- Ir2RhAl3 (space group P-3m1): DFT (PBE) formation energy -1.0 eV atom⁻¹
- CaCd2C3N6 (space group C2/m), (010) surface, 16.0 Å film: DFT-LDA ionization potential 5.6 eV
- GaN (space group Cmc21), C substituting for N, under -1.5% of biaxial strain in the (11-20) plane, 6.25% C: DFT (PBEsol) lattice parameter a 3.232 Å, b 5.430 Å, cell length c 5.108 Å, ⟨dNN⟩ (dopant site, 4-fold coordination) 1.937 Å, per-atom volume change ΔV/V0 0.514 %
- aluminium arsenide, (1 1 0) face, 6.1 Å slab: SCAN (remark: doubtful: it includes the strain energy of another functional's geometry) surface energy per unit area 0.9 J/m^2
- tetragonal BaHfO6SrTi (space group I-4): SevenNet-0 (machine-learned potential) Γ-point frequency of the computational cell's topmost phonon branch 784.0 1/cm
- fluorite-type nickel disilicide, (1 1 0) face, 9.5 Å slab: r2SCAN meta-GGA (remark: doubtful: it includes the strain energy of another functional's geometry) surface energy per unit area 1.3 J/m^2
- monoclinic BeHg2Zn (space group P2_1), (0 0 1) face, 6.3 Å slab: DFT (PBEsol) average nearest-neighbor distance ⟨dNN⟩ 2.396 Å, slab thickness d between the centres of the outermost atoms 4.552 Å, shortest interatomic distance 2.365 Å
- orthorhombic chromic anhydride (space group Ama2), point defect Nb(Cr), 1 out of 8: PBE+D3(BJ) total spin moment ms of the cell 1 Bohr magnetons, largest local spin magnetic moment μ_spin 0.539 Bohr magnetons
- rhombohedral indium gallium zinc oxide (space group R3m): DFT-LDA calculated largest spacing between adjacent energy levels near the Fermi level 1.031 eV, calculated HOMO-LUMO energy gap ΔEHL 1.031 eV; vs experiment: InGaZnO4 (R-3m): band gap = 3.5 eV (single crystal)
- delta-AuSn (space group P63/mmc), (10-10) surface, 3.8 Å film: r2SCAN meta-GGA density of states N(E) averaged over approximately EF ± 0.2 eV 0.630 states/eV per atom
- Cd2Zn3S3Se2 (space group R3m), (11-20) surface, 8.0 Å film: MACE-MPA-0+D3(BJ) (machine-learned potential) surface energy per unit area 0.5 J/m^2
- baddeleyite-type titanium(IV) oxide (space group P2_1/c), (0 0 1) face, 9.9 Å slab: DFT (PBEsol) calculated energy gap 2.7 eV; vs experiment: bulk TiO2 (anatase, I41/amd): band gap = 3.2 eV
- Al3InGaAs5 (space group Pm): SCAN (remark: doubtful: it includes the strain energy of another functional's geometry) formation energy -0.5 eV atom⁻¹
- ScCoSi (space group Pnma): DFT-LDA formation energy -1.0 eV atom⁻¹
- FeB-type HfSi (space group Pnma), (100) surface, 10.2 Å film: DFT-LDA workfunction 2.7 eV
- hexagonal AuMg3 (space group P6_3/mmc): DFT (PBEsol) density of states N(E) averaged over approximately EF ± 0.2 eV 0.309 states/eV per atom
- rhombohedral CaLi4MgSi2 (space group R3m): PET-OMat-S (machine-learned potential) bulk modulus K 31 GPa
- W3MoSi8 (space group C2/m), Ga substituting for Si (site 1 of 3), 1 in 24: PET-OMat-S (machine-learned potential) substitutional energy 0.6 eV
- In2CTe (space group R3m): DFT (PBE) density of states N(E) averaged over approximately EF ± 0.4 eV 0.037 states/eV per atom
- hexagonal C2GaNb (space group P6_3mc), (10-10) face, 8.9 Å slab: DFT (PBE) ionization potential 3.4 eV
- rhombohedral Pb2SSe (space group R-3m): DFT (PBE) calculated min. direct gap 0.271 eV; vs experiment: PbS0.5Se0.5 (alloy, Fm-3m): band gap = 0.33 eV (300 K)
- alpha-zirconium, (10-10) face, 11.0 Å slab: DFT (PBE) workfunction 3.8 eV; vs experiment: Zr (P63/mmc): work function = 4.05 eV (photoelectric measurement)
- trigonal S5Se3Zn8 (space group P3m1): r2SCAN meta-GGA lattice parameter a 3.881 Å, cell length c 25.44 Å
- tetragonal aurous iodide (space group P4_2/ncm), sheet, layer count 2: rVV10 electron affinity χ 3.5 eV
- rhombohedral GeMg4Si (space group R-3m), (11-20) face, 9.0 Å slab: HSE06 hybrid DFT electron affinity χ 3.1 eV
- AlSc2N3 (space group Immm), (001) surface, 4.6 Å film: DFT (PBE) surface energy per unit area 2.9 J/m^2
- monoclinic Al2GaLi3O6 (space group C2/m): DFT (PBE) CBM effective mass 0.50 m0
- wolframite nickel tungsten oxide, (0 0 1) face, 4.9 Å slab: DFT (PBEsol) ionization potential 6.5 eV
- monoclinic GeO8Si2Sn (space group Pm): DFT (PBEsol) CBM effective mass 0.33 m0
- trigonal AgAlCo (space group P3m1): MACE-MPA-0 (machine-learned potential) VRH shear modulus G 37.44 GPa, Hill-averaged Young's modulus 100.9 GPa, single-crystal elastic constant C11 168.9 GPa, single-crystal elastic constant C12 89.11 GPa, single-crystal elastic constant C13 72.06 GPa, single-crystal elastic constant C33 190.2 GPa
- In4Se3S (space group P3m1), neutral Se-on-In antisite (site 3 of 4), 32-atom cell, from the pure elements: PBE+D3(BJ) energy of formation 2.3 eV
- AgAl3, (010) film, ~12 Å slab cut parallel to {110} of the cubic parent structure, with Cu occupying the outermost Ag sites: DFT (PBE) average nearest-neighbor distance ⟨dNN⟩ 2.650 Å, z_max − z_min of the atomic positions 9.594 Å, distance from a substituted site to the nearest host atom in the film 2.443 Å